Task: estimate the r2SCAN+D4 result for chalcopyrite ZnGeP2 in I-42d.
Answer: K_0 87 GPa
As measured, it has a bulk modulus of 79 GPa (energy-dispersive x-ray diffraction in a diamond anvil cell).

Q: What does vdW-DF2 give for NaSi3BO8 in P-1?
A: The K_0 is 77 GPa.
Measurements on it find a bulk modulus of 68.7 GPa (triclinic feldspar, B ordered in T1o, high-pressure powder X-ray diffraction).

Q: What does RPA give for CuCrO2 in R-3m (on the r2SCAN+U structure) (remark: Reuss's bound; only a stand-in for this quantity)?
A: The K_0 is 157 GPa.
In experiments on it, the bulk modulus is 156.7 GPa (powder, high-pressure X-ray diffraction).

Task: estimate the r2SCAN, Reuss's bound at 300 K result for rock-salt YS in Fm-3m.
Answer: K_0 95 GPa
When it is measured, the bulk modulus is 96.9 GPa (single crystal, sound velocity at 30 MHz).

Q: What does RPBE give for Al2Mg3Si3O12 in Ia-3d?
A: The K_0 is 145 GPa.
Experimentally, it has a bulk modulus of 173 GPa (pyrope).

Q: What does PET-MAD, Reuss's bound at 300 K, on a structure that the potential relaxed and DFT didn't give for chalcopyrite CuAlS2 in I-42d?
A: The K_0 is 79 GPa.
In experiments on it, the bulk modulus is 94 GPa (chalcopyrite).

Task: estimate the r2SCANh result for CsCl-type cesium bromide in Pm-3m.
Answer: K_0 16 GPa
In the lab, it shows a bulk modulus of 15.8 GPa.

Q: What does HSEsol give for chrome carbide in Pnma?
A: The K_0 is 234 GPa.
In experiments on it, the bulk modulus is 319 GPa (polycrystal, ultrasonic interferometry).

Task: estimate the LDA result for theta-copper dialuminide.
Answer: K_0 116 GPa
In experiments on it, the bulk modulus is 113.4 GPa (4.2 K, ultrasonic pulse-echo).

Q: What does AFQMC, under hydrostatic pressure give for alpha-cesium chloride in Pm-3m (cell and ions relaxed in r2SCAN+rVV10) (remark: in a supercell of 4 atoms, carried to the infinite crystal by the RPA)?
A: The K_0 is 21 GPa.
As measured, it has a bulk modulus of 18.2 GPa (295 K, average of room-temperature measurements in Landolt-Börnstein).

Q: What does vdW-DF3-opt2 give for Pd in Fm-3m?
A: The K_0 is 183 GPa.
In experiments on Pd (Fm-3m), the bulk modulus is 184 GPa (fcc).

Q: What does SCAN give for hexagonal close-packed titanium?
A: The K_0 is 118 GPa.
In the lab, Ti (P63/mmc) shows a bulk modulus of 105 GPa (hexagonal).

Task: estimate the revPBE+D3 result for NaBrO3 in P213.
Answer: K_0 28 GPa
In the lab, NaBrO3 (P213) shows a bulk modulus of 30.9 GPa (single crystal, 298 K, from single-crystal elastic constants).

Task: estimate the HSEsol result for rock-salt VN in Fm-3m.
Answer: K_0 286 GPa
In experiments on VN (Fm-3m), the bulk modulus is 268 GPa (single crystal, film, Voigt-Reuss-Hill average of measured single-crystal elastic constants).

Task: estimate the vdW-DF3-opt2 result for CuSe3Br in Pmna.
Answer: K_0 24 GPa

Q: What does PBEsol give for Na2Mg(CO3)2 in R-3?
A: The K_0 is 69 GPa.
In experiments on it, the bulk modulus is 71.1 GPa (single crystal, synchrotron single-crystal XRD in a diamond-anvil cell to 13.7 GPa).